{"compound": "IrSi", "space_group": "P21/c, no. 14", "expt.": "IrSi (Pnma): formation enthalpy -128.8 kJ/mol (powder, high-temperature direct synthesis calorimetry)", "method": "DFT-r2SCAN", "formation energy per atom [eV atom⁻¹]": -0.67}
{"compound": "Al5GaP5Sb", "space_group": "P3m1, no. 156", "method": "PET-OMat-S (machine-learned potential)", "single-crystal elastic constant C44 [GPa]": 37.16, "Poisson's ratio ν_H in the Hill approximation": 0.262, "Vickers hardness H_V from an empirical formula [GPa]": 6.159, "longitudinal acoustic velocity (polycrystalline average) [km s⁻¹]": 6.494, "transverse elastic wave velocity in the polycrystal [km s⁻¹]": 3.687, "Debye temperature from elastic wave velocities [K]": 434.2}
{"compound": "CuNi4Pt3", "space_group": "I4/mmm, no. 139", "system": "pressure: 5 GPa", "method": "DFT-HSE06", "theoretical E_g [eV]": 0.00}
{"compound": "AlTi3C2", "space_group": "P63/mmc, no. 194", "method": "DFT-HSE06", "volume per atom [Å³ per atom]": 12.5}
{"compound": "beta-PbO", "system": "+2% axial strain along [010] at fixed cross-section", "method": "r²SCAN+rVV10", "median optical transition energy E_med [eV]": 5.308, "elastic strain energy [meV atom⁻¹]": 0.700, "uniaxial stress σ (positive in tension) [GPa]": 0.912}
{"compound": "Ag3NiCo2", "space_group": "P3m1, no. 156", "system": "+1% isotropic strain within the (0001) plane", "method": "DFT-PBEsol", "remark": "doubtful", "elastic strain energy [meV atom⁻¹]": 2.661}
{"compound": "Y2ScInN4", "space_group": "C2/m", "method": "DFT-PBEsol", "remark": "without LO-TO splitting", "highest optical phonon frequency at Γ [cm-1]": 569}
{"compound": "chalcopyrite AlCuS2", "space_group": "I-42d, no. 122", "expt.": "volume 18.38 Å³/atom (diffraction)", "method": "DFT-r2SCAN", "volume per atom [Å³ per atom]": 18.3}